crystal & symmetry & system & method & remark & result & measured \\
\hline
HfSSe & No. 186 & nanosheet, 3 monolayers & vdW-DF-cx & doubtful & EA 5.75 eV & - \\
Fe & Im-3m & - & DFT-LDA & - & cell parameter a 2.750 Å; crystal density 8.916 g/cm^3; average nearest-neighbor distance 2.382 Å; minimum distance between any two atoms 2.382 Å & a = 2.87 Å (298 K), density 7.86 g/cm³ (bc cubic, 293 K) \\
AsPI6 & R3 & - & PET-OMAD-S+D3(BJ) (machine-learned potential) & - & atomic volume 31.8 Å3/atom & - \\
WGeSi(001) surface & No. 63 & 11.6 Å thick layer & DFT (PBEsol) & - & workfunction 4.47 eV & - \\
MgZnO2 & Pmc21 & (010) surface, 16.8 Å film & MACE-MPA-0 (machine-learned potential) & - & specific surface energy 1.22 J/m² & - \\
PtNiGeSi & Pmc21 & - & MACE-MPA-0 (machine-learned potential) & without LO-TO splitting & ω$_{max}$(Γ) 315 cm-1 & - \\
VIr$_{3}$(111) surface & No. 221 & 8.8 Å thick layer & rev-vdW-DF2 & doubtful: it includes the strain energy of another functional's geometry & specific surface energy 2.89 J/m² & - \\
ordered Cd$_{0.75}$Zn$_{0.25}$S & No. 8 & - & r2SCAN meta-GGA & - & cell parameter a 15.06 Å; unit-cell parameter b 4.059 Å; c lattice constant 7.066 Å; crystal density 4.612 g/cm^3; average nearest-neighbor distance 2.441 Å; mean nearest-neighbour (NN) distance of zinc for a coordination number of 4 2.381 Å & - \\
Cu$_{2}$Al$_{3}$(0001) surface & No. 164 & 10.1 Å thick layer & DFT (PBE) & doubtful: the k-mesh, or the interpolation on it, may be too coarse & electronic DOS in a window of about ±0.2 eV centered on the Fermi energy 0.429 states/eV per atom & - \\
Hf$_{3}$S$_{4}$Se$_{2}$ & No. 12 & - & PET-MAD-S 1.6+D3(BJ) (machine-learned potential) & without LO-TO splitting & ω$_{max}$(Γ) 316 cm-1 & - \\
MnP-type PdGe & - & - & DFT (PBEsol) & - & cell parameter a 5.708 Å; unit-cell parameter b 3.579 Å; c lattice constant 6.198 Å; crystal density 9.394 g/cm^3; average nearest-neighbor distance 2.483 Å; minimum distance between any two atoms 2.483 Å & a = 5.8, b = 3.5 Å (powder, X-ray diffraction, on the paper's own axes) \\
W$_{2}$MoSi$_{6}$ & No. 69 & point defect Vac$_\text{Si}^{0}$ (next to 3 Mo, 5 Si and 2 W), supercell of 27 atoms & DFT (PBEsol) & - & electronic DOS in a window of about ±0.4 eV centered on the Fermi energy 0.350 states/eV per atom & - \\
ordered AlP$_{0.2}$As$_{0.8}$(11$\bar{2}$0) surface & No. 160 & 6.0 Å thick layer & WC & doubtful: it includes the strain energy of another functional's geometry & specific surface energy 0.88 J/m² & - \\
rhombohedral Ni$_{3}$S$_{2}$(0001) surface & - & 7.0 Å thick layer & r2SCAN meta-GGA & - & electronic DOS in a window of about ±0.2 eV centered on the Fermi energy 0.980 states/eV per atom & - \\
dhcp Co(0001) surface & - & 14.1 Å thick layer & DFT (PBE) & - & workfunction 4.93 eV & Co (hcp, P63/mmc): work function 5.1 eV ((0001) face, 300 K, photoemission) \\
Li$_{3}$As(110) surface & No. 225 & 10.8 Å thick layer & DFT (PBE) & - & EA 3.00 eV & - \\
ordered CdS$_{0.2}$Te$_{0.8}$(11$\bar{2}$0) surface & No. 160 & 4.6 Å thick layer & SCAN & - & EA 3.51 eV & - \\
PdNi$_{3}$ & No. 11 & - & SevenNet-l3i5 (machine-learned potential) & without LO-TO splitting & ω$_{max}$(Γ) 257 cm-1 & - \\
Sb2Se2Te & R3m & - & PBE+D3 & - & atomic volume 28.8 Å3/atom & volume 28.79 Å³/atom (diffraction) \\
Na$_{3}$OCl & No. 221 & point defect Li$_\text{i}^{0}$, 35-atom host supercell, chemical potentials taken from the elemental phases & DFT (PBE) & doubtful: it includes the strain energy of another functional's geometry & defect formation enthalpy ΔH$_{f}$ 1.93 eV & - \\
CsRbH2 & R-3m & (11-20) surface, 6.4 Å film & RPBE & doubtful: it includes the strain energy of another functional's geometry & specific surface energy 0.17 J/m² & - \\
ordered Sc$_{0.2}$In$_{0.4}$Al$_{0.4}$N & No. 160 & point defect Cd$_\text{Al}$ (site 1 of 2), x_Cd = 16.7% & DFT (PBE) & doubtful: the moment doesn't fit the electron count, so bands are partly filled on this k-mesh & calculated largest eigenvalue gap in the neighborhood of the Fermi level 1.183 eV; calculated E$_{LUMO}$ − E$_{HOMO}$ 0.000 eV & - \\
t-ZrO$_{2}$(100) surface & - & 7.2 Å thick layer & HSE06@PBE & - & EA 1.71 eV & ZrO2 (phase not stated): electron affinity 2.07 eV \\
InSbSTe$_{2}$ & No. 160 & - & PET-OMat-S+D3(BJ) (machine-learned potential) & - & incompressibility 39 GPa & - \\